PdPtCu intermetallic [C2/m, monoclinic]; DFT-r2SCAN; V/N 14.0 A^3/atom
L21 LaCu₂In; DFT-PBE; V/N 20.6 A^3/atom [expt.: volume = 20.14 Å³/atom (diffraction)]
Hg₃PCl₃ [P3̄m1, trigonal]; DFT-r2SCAN; V/N 26.8 A^3/atom
CaPo [F-43m]; r2SCAN+rVV10; V/N 46.8 A^3/atom
Hf2ReAu [Fm-3m]; r2SCAN+rVV10; V/N 18.1 A^3/atom
Ba₂InO₃Cl [P4/nmm, tetragonal]; DFT-r2SCAN; V/N 19.3 A^3/atom
dysprosium iron nickel silicide DyFeNiSi₂ [I4̄m2, tetragonal]; DFT-PBEsol; V/N 14.3 A^3/atom
barium copper arsenide Ba₂CuAs [R3̄m, rhombohedral]; DFT-r2SCAN; V/N 38.2 A^3/atom
BaNi2B2 [I4/mmm]; DFT-r2SCAN; V/N 15.1 A^3/atom
CrB-type nickel monoboride; DFT-PBEsol; V/N 7.8 A^3/atom [expt.: volume = 8.02 Å³/atom (diffraction)]
sodium palladium hydride NaPdH [P4/mmm, tetragonal]; DFT-r2SCAN; V/N 13.8 A^3/atom
MnICl [P3m1, trigonal]; r2SCAN+rVV10; V/N 27.8 A^3/atom
FeB-type YNi; DFT-r2SCAN; V/N 20.1 A^3/atom [expt.: volume = 20.34 Å³/atom (diffraction)]
Rh6PbSi4 [P-6m2]; DFT-PBE; V/N 14.8 A^3/atom
yttrium oxide iodide [P4/nmm, tetragonal]; r2SCAN+D4; V/N 23.9 A^3/atom
lanthanum thorium bismuth nitride LaThBiN [P4/nmm, tetragonal]; DFT-r2SCAN; V/N 26.7 A^3/atom